Calculations on W3PtS6Se2 [P3m1] with DFT-HSE06 yield a density of states within about 0.4 eV of the Fermi level of 0.233 states/eV per atom. With DFT-PBEsol, we obtain for AlAsIn2N2 [P3m1, #156] a formation energy of -0.21 eV per atom. With DFT-r2SCAN, we obtain for CrMn3Ni2 [Amm2, #38] (P = 12 GPa) a longest distance from Mn to its first shell of neighbours of 2.497 Å and a change in volume of -3.884 %. With PET-OMat-S (machine-learned potential), we obtain for AlGa6Mg [P4/mmm, #123] a lowest optical phonon at the zone centre (negative if imaginary) of 43.54 cm⁻¹. With MGGAC, we obtain for C22H15F2O6P [P1] (remark: doubtful) a mean electron effective mass of 7.24 electron masses. Calculations on CmPt2 [Fd-3m, #227] with WC yield a density of states within about 0.2 eV of the Fermi level of 0.505 states/eV per atom, a spin polarisation near the Fermi level of -5.97 % and a largest spin moment on one atom of 6.651 μB. With PET-OMat-S (machine-learned potential), we obtain for GeHf3Si2V3 [P-62m, #189] a volume of 16.8 Å³ per atom. Calculations on C16H14IN3S2 [P1, #1] with r2SCAN+D3(BJ) yield a volume of 11.2 Å³ per atom. Calculations on GaN2Sc3 [P63/mmc, #194] with PET-OMat-S (machine-learned potential) yield a lowest optical phonon at the zone centre (negative if imaginary) of 58.89 cm⁻¹. Calculations on Au6PbRb2Sn [R3m, #160] with PET-OMat-S (machine-learned potential) yield a lowest optical phonon at the zone centre (negative if imaginary) of 18.18 cm⁻¹. With GW (G0W0 from PBE), we obtain for AgSbS2 [Pnma] a computed smallest direct gap of 1.950 eV and a median energy of the optical transitions of 4.314 eV. In the lab, AgSbS2 (miargyrite, monoclinic, Cc) shows a band gap of 1.72 eV (powder, diffuse reflectance spectroscopy). With DFT-HSE06, we obtain for Bi3IO4 [P4/mmm, #123] a volume of 19.2 Å³ per atom. Calculations on Zr3NbSi2 [Cmcm] with BEEF-vdW yield a volume of 18.5 Å³ per atom. With DFT-PBEsol, we obtain for Rb2MgCaF6 [Fm-3m] a bulk modulus of 62 GPa. With B1WC, we obtain for Al5As2GaPSb3 [Cm, #8] a computed smallest direct gap of 1.413 eV. With rMS-RPBEl, we obtain for TiNiCo2 [P4/mmm] (at 5 GPa) a volume of 11.3 Å³ per atom. With PET-OMat-S (machine-learned potential), we obtain for BiInPd4Sb2 [Cc, #9] a shear modulus (Hill average) of 23.53 GPa, a Young's modulus (Hill average) of 65.06 GPa, a highest zone-centre vibration of the computed cell of 194.3 cm⁻¹, an energy relative to the Imm2 order of -13.48 meV/atom, a Poisson's ratio (Hill average) of 0.382 and a longitudinal speed of sound in a polycrystal of 3.587 km/s. With HSE06+D3, we obtain for CO [Pnma, #62] (P = 2 GPa) a mean electron effective mass of 1.07 electron masses. Calculations on Ta3Co4Ge2Si2 [Immm] with MACE-MPA-0 (machine-learned potential) yield a volume of 13.4 Å³ per atom. With DFT-PBEsol, we obtain for Pt2S8SnZr [C2/m, #12] a mean electron effective mass of 0.36 electron masses. With DFT-r2SCAN, we obtain for Cd3S2Te2Zn [P3m1, #156] a lowest optical phonon at the zone centre (negative if imaginary) of 22.54 cm⁻¹. Calculations on CuGaU [P-62m, #189] with DFT-PBEsol yield a transverse speed of sound in a polycrystal of 1.848 km/s and an elastic Debye temperature of 239.7 K. Calculations on Cl6PtS2 [P-1, #2] (P = 1 GPa) with r2SCAN+D3(BJ) (remark: doubtful) yield a mean electron effective mass of 0.77 electron masses. Calculations on CaIn6Sc [P4/mmm, #123] with N12 yield a formation energy of -0.32 eV per atom.